Computed values

Task: estimate the PBEsol result for KGeP (P3m1, no. 156) (remark: doubtful).
Answer: ε(0) 12.6

Task: estimate the r2SCAN result for Ga5PAs2Sb2 (R3m, no. 160).
Answer: theoretical density 5.211 g/cm3, mean nearest-neighbor separation 2.465 Å, cell parameter a 4.113 Å, c 50.43 Å and average Ga-site bond length (4 nearest neighbors) 2.522 Å

Q: What does HSE06 give for CsCdP (cesium cadmium phosphide) (P4/nmm, no. 129)?
A: The computed minimum direct band gap is 0.997 eV.

Q: What does PBEsol give for TaHf2W3 intermetallic (P4/mmm, no. 123)?
A: The formation enthalpy is 0.10 eV/atom.

Q: What does PET-OMat-S (machine-learned potential) give for VTaO4 (vanadium tantalum oxide) (F222, no. 22) (remark: not the ground state)?
A: The cell volume per atom is 12.8 Å³/atom.

Q: What does DD-RSH-CAM give for KTlPb2Cl6 (R3) (+3% biaxial strain in the (10-10) plane)?
A: The computed VBM–CBM gap is 4.89 eV.

Q: What does LDA give for LaYMn2Ru2P4 (C222, no. 21)?
A: The DOS within ~0.4 eV of EF is 0.608 states/eV per atom.

Q: What does MS-B86bl give for CaSn2Sb (calcium tin antimonide) (P4/mmm, no. 123) (-3% (001) biaxial strain)?
A: The DOS within ~0.2 eV of EF is 0.498 states/eV per atom and the direction-averaged in-plane stress σip (positive for tension) is -2.504 GPa.

Task: estimate the PBEsol result for Sr2NbO4 (strontium niobium oxide) (I4/mmm, no. 139) (at 20 GPa).
Answer: cell volume per atom 12.8 Å³/atom

Task: estimate the OFR2 result for Hf2CrN3 (hafnium chromium nitride) (Immm, no. 71) (+1.5% (001) biaxial strain).
Answer: total magnetic moment per atom 0.41 μB/atom

Q: What does rVV10 give for Mo4Se5Te3 (P3m1, no. 156)?
A: The reciprocal of the direction-averaged inverse hole effective mass is 1.208 m_e, the shear modulus (VRH average) is 29.21 GPa, the Young's modulus E in the Hill approximation is 72.34 GPa, the single-crystal elastic constant C11 is 142.3 GPa and the single-crystal elastic constant C12 is 36.32 GPa.

Task: estimate the GLLB-SC result for Cd4SSe2Te (P-4m2, no. 115).
Answer: computed VBM–CBM gap 1.22 eV

Q: What does PBEsol give for TiGeO4 (P-421m, no. 113)?
A: The computed VBM–CBM gap is 1.48 eV.

Task: estimate the r2SCAN result for La2Ag2O5 (lanthanum silver oxide) (C2/m, no. 12) (-3% (100) biaxial strain).
Answer: DOS within ~0.2 eV of EF 0.273 states/eV per atom and direction-averaged in-plane stress σip (positive for tension) -6.920 GPa

Q: What does rev-vdW-DF2 give for Y2HfInN (yttrium hafnium indium nitride) (P4/mmm, no. 123)?
A: The DOS within ~0.2 eV of EF is 0.710 states/eV per atom.

Task: estimate the r2SCAN result for lead dioxide (PbO2) (C2/m, no. 12) (at 6 GPa).
Answer: cell volume per atom 12.7 Å³/atom
In the lab, PbO2 (P42/mnm) at ambient pressure shows a volume of 13.88 Å³/atom (diffraction).